Simulation summary

DFT (r2SCAN) predicts that B2NAs (space group P-4m2) (at 3 GPa) has a cell parameter a of 2.976 Å, a c lattice constant of 4.262 Å, a ρ_calc of 4.863 g/cm³, a ⟨dNN⟩ of 1.774 Å, a shortest center-to-vertex distance in the N coordination polyhedron of 1.710 Å and a longest center-to-vertex distance in the N coordination polyhedron of 1.710 Å.

DFT (PBE) gives Ni2Si (space group I4/mmm) (remark: doubtful: it includes the strain energy of another functional's geometry) a formation enthalpy of -0.36 eV atom⁻¹. Experiment gives Ni2Si (anti-PbCl2 type, low-temperature form, Pnma) a formation enthalpy of -132 kJ/mol, or -0.455 eV/atom (298 K).

MS2 predicts that rock-salt ZrC (space group Fm-3m) has a cell volume per atom of 12.9 Å³/atom. As measured, it has a volume of 12.98 Å³/atom (298 K, diffraction).

MACE-MPA-0 (machine-learned potential) gives AlBN2 (space group P-4m2) a formation enthalpy of -1.06 eV atom⁻¹.